KRbFBr [Pmmm, orthorhombic], pressurized to 1 GPa; DFT (PBEsol); mean atomic volume 25 Å^3/atom
HfNiGe [F4̄3m, cubic]; DFT (PBE); compression modulus 143 GPa
Sc₂BiO₄Cl [P4/mmm, tetragonal]; GW (G0W0@PBEsol); calculated electronic band gap 4.0 eV
InBNP [P3m1]; DFT-LDA; average DOS within approximately ±0.2 eV of the Fermi level 0.221 states/eV per atom
TiPt₃Si₄ [Pm, monoclinic], (001) in-plane biaxial strain of -0.75%; DFT (r2SCAN); length of lattice vector a 5.502 Å; b-axis length 3.540 Å; lattice constant c 6.242 Å; ρ_calc 10.18 g cm⁻³; mean NN distance 2.444 Å; min. Si–1NN distance 2.400 Å
rock-salt gallium nitride [Fm3̄m, cubic]; hybrid DFT (HSE06); calculated electronic band gap 1.9 eV [experimental value: GaN (hexagonal, P63mc): band gap 3.45 eV]
RuCoNiSi₆ [P3m1, trigonal], (0001) in-plane biaxial strain of -1.5%; PET-OMat-S (machine-learned potential); mean atomic volume 14 Å^3/atom
Y₂TaNbO₈ [C2, monoclinic], +3% [010] uniaxial strain; DFT (r2SCAN); longest Ta bond length in the first coordination shell 1.936 Å; mean transverse normal strain -0.596 %
zinc-blende LiF [F-43m]; SevenNet-0 (machine-learned potential); mean atomic volume 11 Å^3/atom [experimental value: LiF (Fm-3m): volume 8.17 Å³/atom (diffraction)]
Al₃InP₄ [P4̄3m, cubic], (001) in-plane biaxial strain of -0.5%; DFT (PBEsol) (remark: without LO-TO splitting); maximum zone-center phonon frequency (no LO-TO splitting) 427 cm⁻¹
PbSe (lead selenide) [I4/mmm, tetragonal]; DFT-LDA (remark: doubtful: the gap is so narrow that the bands may be inverted); effective mass of electrons 0.10 mₑ [experimental value: PbSe (Fm-3m): electron mass 0.07 m_e (300 K)]
NdLa [R3̄m, rhombohedral], +1.5% biaxial strain parallel to (0001), zero out-of-plane strain; DFT (PBEsol); calculated electronic band gap 0.0 eV